DFT results

Formula & Space group & System & Method & Result & experimental value \\
\hline
TiV$_6$Mn$_2$ & #12 & - & r²SCAN & cell volume per atom 13 Å³ per atom & - \\
Ba8Pt3Pd2 & C2/m & (110) surface, 7.6 Å film & HSE06 & density of states N(E) averaged over approximately E$_F$ ± 0.2 eV 0.529 states/eV per atom & - \\
CrSnO2 & R-3m & neutral O vacancy, 28-atom cell & r²SCAN & mean outward displacement of first-shell atoms from the defect site 0.015 Å; displacement d$_{max}$ of the most displaced host atom 0.723 Å & - \\
SrNbNO$_2$ & #108 & (100) surface, 5.5 Å thick layer & HSE06 & calculated band-gap energy 3.7 eV & bulk SrNbNO2 (alloy, I4/mcm): band gap = 1.9 eV (optical absorption edge) \\
NbGeAs & #129 & (100) surface, 5.3 Å thick layer & HSE06 & density of states N(E) averaged over approximately E$_F$ ± 0.2 eV 0.590 states/eV per atom & - \\
AgAlS$_2$ & #43 & - & sX-LDA & calculated band-gap energy 2.9 eV & AgAlS2 (chalcopyrite, I-42d): band gap = 3.13 eV \\
LaSn & - & (001)-oriented film, thickness ≈ 13 Å, Eu substituted for the outermost La & r²SCAN & net magnetization 1.3 μB per atom & - \\
CoNi4 & R-3m & (10-11) surface, 4.2 Å film & SevenNet-0 (machine-learned potential) & surface formation energy 2.2 J m⁻² & - \\